Computed values

Formula	Space group	System	Theory	Result	experiment
CsPd5As3	Cmcm	-	DFT (r2SCAN)	E_form -0.46 eV per atom	-
Cs2KYBr6	Fm-3m	-	r2SCAN+rVV10	crystallographic density D_x 3.68 g/cm³; energy above the lowest-energy combination of other phases 25 meV per atom; crystal binding energy relative to isolated atoms 3.68 eV per atom	-
Fe2B2O5	P-1	-	hybrid DFT (HSE06)	computed lowest direct bandgap 3.68 eV	band gap = 3.6 eV (absorption edge from diffuse reflectance)
Ti4Re3Ru	Im-3m	-	DFT-PBE	net spin moment 0.00 μB per atom	-
ordered Cs0.75Na0.25Sn	Cmcm	-	DFT-PBE	E_form -0.28 eV per atom	-
Co3Ge	Fm-3m	-	DFT (r2SCAN)	crystallographic density D_x 9.18 g/cm³; crystal binding energy relative to isolated atoms 4.53 eV per atom; density of states at the Fermi level 0.736 per eV per atom	-
Y2Br3	C2/m	-	r2SCAN+rVV10	crystallographic density D_x 4.70 g/cm³; energy above the lowest-energy combination of other phases -14 meV per atom; crystal binding energy relative to isolated atoms 4.39 eV per atom	-
Nb4O9I2	Imm2	-	DFT (r2SCAN)	crystallographic density D_x 4.93 g/cm³; energy above the lowest-energy combination of other phases 20 meV per atom; crystal binding energy relative to isolated atoms 6.09 eV per atom	-
Li4Fe6O11	C2/m	-	DFT (r2SCAN)	E_form -1.81 eV per atom	-
KSc(CO3)2	R-3	-	DFT (r2SCAN)	crystallographic density D_x 2.65 g/cm³; energy above the lowest-energy combination of other phases -117 meV per atom; crystal binding energy relative to isolated atoms 5.98 eV per atom	-
MoAl3	C2/m	-	DFT (r2SCAN)	crystallographic density D_x 4.91 g/cm³; energy above the lowest-energy combination of other phases -5 meV per atom; crystal binding energy relative to isolated atoms 4.46 eV per atom; density of states at the Fermi level 0.02 per eV per atom	-
NiSb2O6	P4_2/mnm	-	a test of r2SCAN+U's magnetic order (no splitting calculated)	average altermagnetic spin splitting (HSE06) 0.000 eV	-
Yb4ScAlSi4	P4/m	-	DFT (r2SCAN)	G 56.2 GPa; Young's modulus E 133 GPa	-
(As4S4)(NH3)2	P1	-	r2SCAN+D4	E_form -0.24 eV per atom	-
V5Se4	I4/m	no spin	DFT (r2SCAN)	cell volume per atom 15.9 Å³ per atom	-
Pd5Au2Tl	P4/mmm	-	DFT (r2SCAN)	E_form -0.16 eV per atom	-
β-BeO	-	-	DFT (r2SCAN)	G 140 GPa; Young's modulus E 344 GPa	BeO (P63mc): Young's modulus = 386 GPa (298 K); BeO (wurtzite, P63mc): shear modulus = 165.33 GPa (298 K, Hill average of single-crystal elastic constants, ultrasonic pulse)
LiVO2	Fd-3m	-	r2SCAN+rVV10	E_form -2.59 eV per atom	-
TlInBr2	Amm2	-	DFT (r2SCAN)	net spin moment 0.00 μB per atom	-
Ti2Al	P-6m2	-	DFT (r2SCAN)	cell volume per atom 16.7 Å³ per atom	-
NaCo4S4	I4/m	double counting: fixed, kelvin: 600	PBEsol+DMFT at 600 K with a fixed double counting, paramagnetic	band gap of the paramagnetic state from DMFT 0.0 eV; correlation-induced mass enhancement calculated with DMFT 1.5; DMFT-calculated electronic heat capacity coefficient per f.u. 22.3 mJ/(mol K²); largest long-lived local moment along one axis in paramagnetic DMFT 0.3 μB; maximum instantaneous local moment along a single axis (DMFT) 1.50 μB	-
CrNiP4	P2_12_12	spin-restricted	DFT (r2SCAN)	G 111 GPa; Young's modulus E 268 GPa	-
HgS	R3m	-	DFT-PBE	cell volume per atom 26.3 Å³ per atom	HgS (F-43m): volume = 25.05 Å³/atom (diffraction)
KNiCrF6	F-43m	-	r2SCAN+U fit to orders, mean field	Curie temperature T_C in the mean-field approximation (energy-mapping method) 141 K	-
ordered Na0.5Li0.5TlTe2	I-42m	-	HSEsol	computed lowest direct bandgap 0.82 eV; crystallographic density D_x 6.33 g/cm³	-
Sr2AgBi	Fm-3m	-	DFT (r2SCAN)	E_form -0.73 eV per atom	-
NaRuO3	Pnna	-	DFT (r2SCAN)	energy above the lowest-energy combination of other phases 12 meV per atom	-
La2AlO3N	I4mm	-	G₀W₀@r2SCAN (with r2SCAN's spin-orbit coupling added)	computed difference between the direct and fundamental band gaps (G0W0+SOC) 0.00 eV	-
Al3CrO6	R32	-	r2SCAN+U	computed VBM–CBM gap 3.43 eV	-
La2AsO2	Fddd	-	DFT (r2SCAN)	crystallographic density D_x 5.68 g/cm³; crystal binding energy relative to isolated atoms 6.22 eV per atom	-
CsAuHg	P213	-	DFT (r2SCAN)	computed VBM–CBM gap 0.00 eV	-
Mg2Al2Si2O9	P-3c1	-	DFT (r2SCAN)	cell volume per atom 8.5 Å³ per atom	-